## θ-Al2O3 (C2/m), +2.4% uniaxial strain along [100]
GGA-PBEsol results
elastic strain energy: 3.021 meV per atom
uniaxial stress σ (positive in tension): 4.556 GPa

## intermetallic TaPd2 (Immm, no. 71), uniaxial [001] strain of -2.25%
GGA-PBEsol results
cell volume per atom: 15 Å³ per atom
experimental value: unstrained TaPd2 (Immm): volume 15.36 Å³/atom (diffraction)

## ZrTiAg (I4mm), +2% uniaxial strain along [100]
rev-vdW-DF2 results
cell volume per atom: 19 Å³ per atom

## Hf2TiTe6 (hafnium titanium telluride) (P-3m1, no. 164), -2% biaxial strain parallel to (0001)
optB88-vdW results
density of states within about 0.2 eV of the Fermi energy: 0.376 states/eV per atom

## BaNi2P2 (barium nickel phosphide) (I4/mmm, no. 139)
r²SCAN results
density of states within about 0.2 eV of the Fermi energy: 0.678 states/eV per atom

## LiHfPtAl (F-43m)
WC results
harmonic mean of the directional hole effective masses: 0.784 m0

## Ca2PdO4 (calcium palladium oxide) (Cmmm, no. 65)
GGA-PBEsol results
bulk modulus: 104 GPa

## CsCuSe (cesium copper selenide) (Cmcm, no. 63), uniaxial [100] strain of +2.4%
PBE0+SOC results
calculated VBM–CBM gap: 3.4 eV